Simulation summary

Crystal  Symmetry  Case  experiment  Functional  Remark  Result
NaCl-type barium sulfide  -  -  volume 32.58 Å³/atom (diffraction)  PET-MAD-S 1.6 (machine-learned potential)  -  volume per atom 33.1 Å³ per atom
Ge5SiN8  F-43m  +1.5% uniaxial strain along [001], other dimensions held  -  PET-MAD-S 1.6 (machine-learned potential)  -  elastic strain energy 2.722 meV atom⁻¹; stress along the uniaxial loading direction (positive for tension) 5.945 GPa
ordered Sn0.25Ge0.75Se  Pm  -3.6% [010] uniaxial strain, lateral dimensions fixed  -  rev-vdW-DF2  -  mean distance to the closest neighbouring atom 2.604 Å; smallest first-neighbour distance of germanium 2.570 Å; distance from Ge to its farthest first-shell neighbor 2.632 Å
niobium phosphide  I41md  external pressure of 6 GPa  -  optB88-vdW  -  min. optical phonon freq. at Γ (imag. as negative) 181.6 cm⁻¹
ordered W0.75Mo0.25S2  -  2D slab, in-plane uniaxial ε = +1%, ⊥ shortest lattice translation  -  DFT (PBEsol)  -  electron affinity (EA) 4.01 eV
magnesium cadmium zinc telluride (Mg2CdZnTe4)  Pm  -  -  PET-OMat-S (machine-learned potential)  -  volume per atom 33.7 Å³ per atom
cesium tin sulfide (Cs4SnS4)  P-43m  -  -  DFT (PBE)  doubtful  reciprocal of the direction-averaged inverse hole effective mass 2.555 mₑ
iridium ruthenium chloride (IrRuCl6)  -  2D slab  -  DFT (PBE)  -  work function 5.89 eV
lithium nickel manganese oxide (Li2NiMn3O8)  R-3m  -0.5% isotropic strain within the (0001) plane  unstrained LiNi0.5Mn1.5O4 (cation-ordered cubic spinel, P4332): ordered moment 2.8 μB (for Mn, 5 K, neutron powder diffraction)  r2SCAN meta-GGA  not the ground state  max. atomic spin moment m_s 2.565 μB
tungsten titanium vanadium oxide (WTi2VO8)  Cmm2  -  -  WC  -  electronic DOS in a window of about ±0.4 eV centered on the Fermi energy 0.456 states/eV per atom; spin polarization around the Fermi energy 54.26 %; max. atomic spin moment m_s 1.407 μB
zinc telluride  P63mc  -  ZnTe (F-43m): band gap 2.39 eV (2 K)  DFT (PBEsol)  -  computed direct gap E_g,dir 1.297 eV
molybdenum diselenide  -  2D slab, in-plane uniaxial ε = +2%, ⊥ shortest lattice translation  -  SCAN  -  min. optical phonon freq. at Γ (imag. as negative) 168.9 cm⁻¹
TaNb5N6  Cm  -  -  DFT (PBE)  -  electronic DOS in a window of about ±0.4 eV centered on the Fermi energy 0.203 states/eV per atom
CaTiO2Se  P4/mmm  -  -  DFT (PBE)  doubtful  mean high-frequency relative permittivity 9.322; zero-frequency electronic refractive index (directional average) 3.053
molybdenum iron nitride (Mo3Fe3N)  Fd-3m  ε_[110] = -3%, uniaxial  -  DFT (PBE)  not the ground state; doubtful  D_calc 9.411 g/cm3; mean distance to the closest neighbouring atom 2.204 Å; smallest first-neighbour distance of molybdenum 2.081 Å; distance from Mo to its farthest first-shell neighbor 2.131 Å; strain averaged over the two transverse directions 1.241 %
NbSeTe  P-6m2  -  -  vdW-DF2  -  electronic DOS in a window of about ±0.2 eV centered on the Fermi energy 1.200 states/eV per atom; shear modulus (VRH average) 14.81 GPa; Hill-averaged Young's modulus 38.58 GPa; single-crystal elastic constant C11 94.47 GPa; single-crystal elastic constant C12 37.54 GPa; single-crystal elastic constant C13 11.15 GPa
BSb  -  sheet  -  r2SCAN meta-GGA  doubtful  electronic DOS in a window of about ±0.2 eV centered on the Fermi energy 0.416 states/eV per atom
Ir-Cu compound IrCu  Cmmm  -  -  MACE-MPA-0 (machine-learned potential)  -  volume per atom 13.7 Å³ per atom
Zn3SSe2  P3m1  -  -  DFT (PBEsol)  -  min. optical phonon freq. at Γ (imag. as negative) 48.45 cm⁻¹; mean high-frequency relative permittivity 7.005; zero-frequency electronic refractive index (directional average) 2.647
thortveitite-type manganese pyrophosphate  C2/m  -1% isotropic strain within the (100) plane  unstrained Mn2P2O7 (C2/m): volume 11.45 Å³/atom (diffraction)  DFT-LDA  -  volume per atom 10.9 Å³ per atom
KInClBr  P4mm  +2% isotropic strain within the (100) plane  -  GW (G0W0 from PBE)  -  computed band gap 4.06 eV
lanthanum yttrium scandium oxide (LaYSc2O6)  Cm  +2.25% [100] uniaxial strain, lateral dimensions fixed  -  r2SCAN meta-GGA  -  conduction-band effective mass 1.46 mₑ
GeSnO3  Amm2  -  -  DFT (PBE)  -  volume per atom 13.9 Å³ per atom
B2 RuAl  Pm-3m  +0.8% uniaxial strain along [001]  -  DFT (PBE)  -  min. optical phonon freq. at Γ (imag. as negative) 305.6 cm⁻¹
lanthanum bismuth aluminum oxide (LaBiAl2O6)  I-42m  external pressure of 1.5 GPa  -  SCAN  -  computed direct gap E_g,dir 2.912 eV
ordered Ge0.25Si0.75  Pm  -  Ge0.25Si0.75 (diamond-type random alloy, Fd-3m): highest zone-centre phonon 502 cm⁻¹ (film, 300 K, Raman scattering)  SevenNet-l3i5 (machine-learned potential)  without LO-TO splitting  highest phonon wavenumber at q = 0 (without LO–TO splitting) 444 cm⁻¹
wurtzite boron nitride  -  +3% biaxial (0001) strain at constant perpendicular cell length  unstrained BN (phase not stated): electronic permittivity 4.5  r2SCAN meta-GGA  -  min. optical phonon freq. at Γ (imag. as negative) 482.5 cm⁻¹; mean high-frequency relative permittivity 4.520
titanium hafnium niobium oxide (TiHf2NbO8)  Pmmm  +2.4% isotropic strain within the (100) plane  -  DFT (PBEsol)  -  net magnetic moment μ 0.02 μB per atom
InGaAsSb  Pmm2  +1.5% biaxial (001) strain at constant perpendicular cell length  -  PET-OMAD-S (machine-learned potential)  -  elastic strain energy 4.208 meV atom⁻¹; mean in-plane stress (negative in compression) 1.526 GPa
NaLi2F3  P2/m  +1% biaxial strain in the (010) plane, other dimensions held  -  DFT-LDA  -  computed direct gap E_g,dir 7.196 eV
aluminum nitride  -  -1% isotropic strain within the (0001) plane  unstrained AlN (wurtzite, P63mc): band gap 6.2 eV (300 K, direct)  DFT-LDA  -  computed band gap 4.27 eV
rhenium tungsten telluride (ReWTe4)  P-6m2  -  -  rev-vdW-DF2  -  formation energy 0.10 eV atom⁻¹